Calculated properties

[r2SCAN+rVV10] Rb3Y3NbS8 [R-3m]: net spin moment = 0.00 μB per atom
[DFT (r2SCAN)] Ba2AgAu4Si3 [P-4m2]: modulus of rigidity (G) = 25.3 GPa, Young's modulus = 69.1 GPa, Poisson's coefficient ν = 0.36, volumetric mass density = 9.49 g/cm³, bulk modulus of elasticity = 83.9 GPa, universal anisotropy = 0.17
[r2SCAN+rVV10 shifted to the HSE06 gap] mercuric bromide [Cmc21]: refractive index na at 589 nm = 2.01, refractive index for 589 nm light polarised parallel to the b-axis = 2.27, index of refraction along c at a wavelength of 589 nm = 2.22; vs experiment: refractive index 2.095 (at 589 nm, greatest principal value), refractive index 1.879 (at 589 nm, least principal value)
[r2SCAN+rVV10] damaraite (Pb3O2(OH)Cl): minimum O–H interatomic distance = 0.97 angstrom, minimum Pb–O interatomic distance = 2.19 angstrom, minimum H–Cl interatomic distance = 2.21 angstrom
[r2SCAN+rVV10 shifted to the HSE06 gap] Sr2EuI6 [C2/m]: long-wavelength limit of the optical refractive index n∞ = 1.81, high-frequency dielectric constant ε∞ = 3.27, index of refraction at 589 nm = 1.85, optical anisotropy Δn in the long-wavelength limit = 0.026, double refraction for 589 nm light = 0.033, νd = 28
[DFT (r2SCAN)] Na2In2S3 [C2/m]: average Bader charge of Na = 0.88 e, average Bader charge of In = 0.90 e, average Bader charge of S = -1.18 e
[hybrid DFT (HSE06)] RbK2TlBr6 [R3]: calculated band gap Eg = 2.92 eV
[r2SCAN+rVV10] Rb2NaPBr6 [Fm-3m]: heat of formation = -1.27 eV per atom
[hybrid DFT (HSE06)] AlGeSe3 [P-31m]: calculated minimum direct band gap = 2.52 eV, calculated E_gap with SO coupling = 2.08 eV
[DFT (r2SCAN)] face-centered cubic samarium: cell volume per atom = 33.8 Å³/atom; vs experiment: Sm (P63/mmc): volume 33.79 Å³/atom (diffraction)
[DFT (r2SCAN)] Pd6Al5 [Immm]: imaginary part of the interband dielectric function at 3 eV = 6.7, imaginary part of the interband dielectric function at 5 eV = 5.6
[DFT (r2SCAN)] Ag5BiF8 [I-4]: stiffness matrix element C16 = -2.9 GPa
[DFT (r2SCAN)] AuSn5P4 [I4/mmm]: imaginary part of the interband dielectric function at 3 eV = 18, imaginary part of the interband dielectric function at 5 eV = 4.1
[DFT (r2SCAN)] Hf2BSb [P63/mmc], Mössbauer hyperfine parameters of 121Sb: Sb Mössbauer shift δ (w.r.t. InSb) = 0.49 mm/s, antimony nuclear quadrupole coupling e²Qq = 10.07 mm/s, electric field gradient Vzz at Sb = -23.0 ×10²¹ V/m², asymmetry parameter of the electric field gradient at Sb = 0.00
[DFT (r2SCAN)] TaW2Mo8 [C2/m]: Mo–Mo nearest-neighbor distance = 2.70 angstrom, minimum W–Mo interatomic distance = 2.73 angstrom, minimum Ta–Mo interatomic distance = 2.75 angstrom
[DFT (r2SCAN)] Mg2SbS [R-3m]: ε′(633 nm) = -1.9, imaginary relative permittivity (2nk) at 633 nm = 4.9